DFT results

monoclinic CaLuScTe2Se2 in P2/m, #10 / PBE / calculated smallest direct gap: 0.516 eV
tetragonal lithium gallium oxide (LiGaO2) in P41212, #92 / HSE06 / calculated smallest direct gap: 5.068 eV [observed: LiGaO2 (Pna21): band gap = 5.6 eV (powder, optical band gap)]
orthorhombic Mg2Cd3O5 in Imm2, #44, same cell size and shape as Mg2Cu3O5 / TPSS / calculated smallest direct gap: 0.639 eV
alpha-magnesium hydride / GW (G₀W₀@PBE) / calculated smallest direct gap: 6.771 eV
hexagonal indium monotelluride (InTe) in P-6m2, #187 / GW (G₀W₀@PBE) / calculated smallest direct gap: 0.703 eV [observed: InTe (tetragonal TlSe-type, I4/mcm): band gap = 0.4 eV (77 K, scanning tunnelling spectroscopy)]
trigonal Mo2S3Te in P3m1, #156 / GW (G₀W₀@PBE) / calculated smallest direct gap: 1.349 eV
Ga2AlP2Sb in Imm2, -0.75% biaxial strain in the (001) plane / PBEsol / calculated smallest direct gap: 0.713 eV
tetragonal HfZrSi2O8 in I-4m2, #119, (001) in-plane biaxial strain of +0.8% / PBE0@PBE / calculated smallest direct gap: 7.862 eV
rhombohedral PbMgS2 in R3m, #160 / r2SCAN+rVV10 / calculated smallest direct gap: 1.899 eV
cesium silver bismuth chloride double perovskite / PBE / calculated smallest direct gap: 2.782 eV
B1 cadmium sulphide / HSE06 / calculated smallest direct gap: 2.842 eV [observed: CdS (P63mc): band gap = 2.4 eV (bulk)]
BiSbTe3, nanosheet, biaxial in-plane strain ε = +0.75% / HSE06@PBE / calculated smallest direct gap: 1.385 eV